Computed values

SiO2 (silicon dioxide) (space group I-4, No. 82) / r2SCAN meta-GGA / total magnetic moment per atom: 0.00 Bohr magnetons per atom
ZnMn2Se3 (space group Imm2, No. 44) / r2SCAN meta-GGA / total magnetic moment per atom: 0.00 Bohr magnetons per atom
Li3MnFe2F12 (space group P2_1/c, No. 14) / r²SCAN+U (remark: the magnetic order is undecided) / total magnetic moment per atom: 0.22 Bohr magnetons per atom
K4PbO4 (space group P-421c) / r2SCAN meta-GGA / total magnetic moment per atom: 0.00 Bohr magnetons per atom
Tc2Si (space group I4/mmm, No. 139) / r2SCAN meta-GGA / total magnetic moment per atom: 0.00 Bohr magnetons per atom
AgMnF4 (space group P-1, No. 2) / r²SCAN+U+rVV10 (remark: the magnetic order is undecided) / total magnetic moment per atom: 0.67 Bohr magnetons per atom
Ta3Co3B2P (space group P-6) / r2SCAN meta-GGA / total magnetic moment per atom: 0.00 Bohr magnetons per atom
trigonal selenium / DFT (PBE) / total magnetic moment per atom: 0.00 Bohr magnetons per atom
Ca3La3Mg2As6 (space group R3) / r2SCAN meta-GGA / total magnetic moment per atom: 0.00 Bohr magnetons per atom
Ce3Ni2Si2N3 (space group I4/mmm, No. 139) / r2SCAN meta-GGA / total magnetic moment per atom: 0.00 Bohr magnetons per atom
Cs2Mg3Nb2S9 (space group P1, No. 1) / r2SCAN meta-GGA / total magnetic moment per atom: 0.00 Bohr magnetons per atom
TiV2Ni4Pd3 (space group Cm) / r2SCAN meta-GGA / total magnetic moment per atom: 0.00 Bohr magnetons per atom
AgBa2InTe4 (space group I-42m, No. 121) / r2SCAN meta-GGA / total magnetic moment per atom: 0.00 Bohr magnetons per atom
FePd3 (space group P63/mmc) / r2SCAN meta-GGA / total magnetic moment per atom: 1.07 Bohr magnetons per atom [lab value: FePd3 (Pm-3m): saturation moment per atom 1.09 μB (experimental moment per formula unit)]
LuPb3 (space group Pmma, No. 51) / r2SCAN meta-GGA / total magnetic moment per atom: 0.00 Bohr magnetons per atom
CsNaPb3F8 (space group Pm-3m) / DFT (PBE) / total magnetic moment per atom: 0.00 Bohr magnetons per atom
Re2Os2Pt (space group P6_3/mmc, No. 194) / r2SCAN meta-GGA / total magnetic moment per atom: 0.00 Bohr magnetons per atom
Tl2CaO4 (space group Fd-3m, No. 227) / r²SCAN+rVV10 / total magnetic moment per atom: 0.00 Bohr magnetons per atom
MgAgSb (magnesium silver antimonide) (space group P-1, No. 2) / r2SCAN meta-GGA / total magnetic moment per atom: 0.00 Bohr magnetons per atom
Na2CdCl4 (space group P-4) / r²SCAN+rVV10 / total magnetic moment per atom: 0.00 Bohr magnetons per atom
Na2NiO2 (space group Cmc2_1, No. 36) / r2SCAN meta-GGA / total magnetic moment per atom: 0.00 Bohr magnetons per atom
Os4PbB4 (space group P4_2/n, No. 86) / DFT (PBE) / total magnetic moment per atom: 0.00 Bohr magnetons per atom
Li4IrO5 (space group C2/c, No. 15) / r2SCAN meta-GGA / total magnetic moment per atom: 0.00 Bohr magnetons per atom
rhabdophane-type lanthanum orthophosphate / DFT (PBE) / total magnetic moment per atom: 0.00 Bohr magnetons per atom